DFT results

[PBE0@PBE] tetragonal Cd1 Mg2 O4 Zn1 [P4mm, #99], +1.6% uniaxial strain along [110], other dimensions held: calculated Eg = 2.78 eV
[PBE+D3(BJ)] Sn5CdO6 [Pmm2], -0.5% biaxial strain in the (001) plane: calculated Eg = 0.00 eV
[PBE] rhombohedral Sb [R-3m]: C44 = 28.62 GPa; vs lab value: C44 39.5 GPa (295 K, quoted from Pace et al.)
[GFN1-xTB (tight binding)] tetragonal Ge1 Pb1 Si14 [P-42m, #111]: lowest ω_opt(Γ) (< 0 if imaginary) = 54.29 cm⁻¹
[LDA] cubic Co1 Fe1 [Pm-3m, #221], +1% uniaxial strain along [111]: density of states within about 0.2 eV of the Fermi energy = 0.836 states/eV per atom, spin polarization P close to the Fermi level = -68.20 %, maximum site-projected spin moment = 2.572 μB, E_strained − E_unstrained = 1.038 meV atom⁻¹, σ_uniaxial (tensile > 0) = 3.717 GPa; vs lab value: unstrained Co1 Fe1 (Pm-3m): ordered moment 2.9 μB (for Fe, ordered alloy, neutron diffraction and magnetometer)
[SevenNet-l3i5 (machine-learned potential)] trigonal Ge1 S1 Se1 Sn1 [P3m1, #156]: enthalpy of formation = -0.28 eV atom⁻¹
[HSE06@PBE] Na2CO3 [C2/m], +3% biaxial strain in the (001) plane, other dimensions held: calculated Eg = 5.74 eV
[PBEsol] rhombohedral C5 Ta1 Ti4 [R-3m, #166], +1.5% biaxial strain in the (0001) plane: strain along the (0001) plane normal = -0.868 %